crystal; space group; system; theory; remark; result; observed
Cu8MnAl15O32; C2/m, no. 12; -; r2SCAN+U; -; volume 9.4 Å³/atom; -
HfTa2C2; Immm, no. 71; interstitial Ni atom; r²SCAN; -; "binding energy of one added Ni atom -1.63 eV; volume that one added Ni atom takes up 9.8 Å³; change of the cell's net moment with one Ni atom added 0.00 μB"; -
NiAs-type MgTe; P6_3/mmc, no. 194; Li atom occupying a Mg lattice site; the study of a defect (r2SCAN+rVV10, against HSE06's band edges); -; defect's formation energy in mid-gap, under the growth that favours it 0.02 eV; -
SrO; Pm-3m; -; r²SCAN; -; bulk modulus 102 GPa; SrO (Fm-3m): bulk modulus 88 GPa (ultrasonic pulse-echo)
L12 TiZn3; Pm-3m; (111) surface; r²SCAN; -; "adsorption energy of H by r2SCAN -0.43 eV; adsorption energy of S by r2SCAN -2.08 eV; adsorption energy of H less that of S by r2SCAN 1.65 eV"; -
GaAlO3; R32, no. 155; -; r²SCAN; -; "density 5.30 g/cm³; energy above competing phases 20 meV/atom; cohesive energy 5.67 eV/atom"; -
U5O4S5(001) surface; I4/mmm, no. 139; -; PBEsol; -; surface energy 0.53 J/m2; -
YCoSn; Pnma, no. 62; NSP calculation; r²SCAN; -; volume 20.1 Å³/atom; -
WB; I4_1/amd, no. 141; -; r²SCAN; -; "density 11.10 g/cm³; cohesive energy 6.24 eV/atom; states at Fermi level 0.47 per eV per atom"; "WB (phase not stated): density 16 g/cm³ (tetragonal); WB (tetragonal, I41/amd): cohesive energy 7.73 eV per atom (atomization energy from thermochemical data at 298 K)"
Ca3Mg2Ni13; R-3m, no. 166; -; r²SCAN; -; volume 13.8 Å³/atom; -
BiInTe; Pnma, no. 62; -; the study of doping limits (r2SCAN+rVV10, against HSE06's band edges); -; "p-type doping limit above the valence-band top -0.16 eV; n-type doping limit below the conduction-band bottom -0.20 eV"; -
MnCo5Al4; P4/mmm; (110) surface; r²SCAN; -; "adsorption energy of O by r2SCAN -0.87 eV; adsorption energy of N by r2SCAN -1.36 eV; adsorption energy of N less that of O by r2SCAN -0.487 eV"; -
zircon-type HfSiO4(100) surface; -; -; r2SCAN+rVV10; -; surface energy 1.37 J/m2; -
V2Mn3Ga; Cmmm, no. 65; -; r²SCAN; -; volume 13.8 Å³/atom; -
GdTl(110) surface; P4/mmm, no. 123; -; r²SCAN; on (110), nearest to Gd and Tl; "barrier to splitting adsorbed H2O in r2SCAN 0.69 eV; transition-state energy for splitting H2O in r2SCAN -0.174 eV"; -
Cu2HgSnTe3S(221) surface; Cm, no. 8; -; r2SCAN+rVV10; -; surface energy 0.48 J/m2; -
pyrite-type RuS2; -; -; r2SCAN, without spin-orbit coupling, at 300 K; -; "density-of-states mass of the electrons 0.38 mₑ; density-of-states mass of the holes 6.41 mₑ"; -
Fe4Al3; R-3m, no. 166; NSP calculation; r²SCAN; -; formation energy 0.07 eV/atom; -
NdIr2; Fd-3m; (111) surface; PBEsol; -; work function 2.96 eV; -
AgCuHgSnSe4; I-4; element: Li; HSE06+D3; -; "mean binding energy of Li in the voids 1.60 eV; mean voltage on filling with Li 1.60 V; swelling on filling with Li 19.4 %; calculated band gap once filled with Li 1.40 eV"; -
AgNbO3; Cmcm; -; HSE06; -; calculated band gap 2.58 eV; AgNbO3 (phase not stated): band gap 2.7 eV
CaZn2Si2; I4/mmm; (101) surface; r2SCAN+rVV10; -; work function 2.93 eV; -
Heusler Pd2MnIn(110) surface; -; -; r²SCAN; -; work function 4.43 eV; -
zinc blende BSb; -; -; r²SCAN; -; "shear modulus 92 GPa; Young's modulus 213 GPa"; -